DFT results

CaFe0.75Mg0.25Si2O6 (C2/c), random alloy by r2SCAN+U → average volume per atom 11.2 Å³ per atom
Y0.75Lu0.25NiO3 (Pnma), random mixed crystal by r2SCAN+U → average volume per atom 10.5 Å³ per atom
BaNiZn intermetallic (P4/nmm) by r2SCAN+rVV10 → average volume per atom 26.1 Å³ per atom
calcium palladium fluoride CaPdF6 (R-3) by r2SCAN → average volume per atom 14.2 Å³ per atom [measured: volume = 14.18 Å³/atom (diffraction)]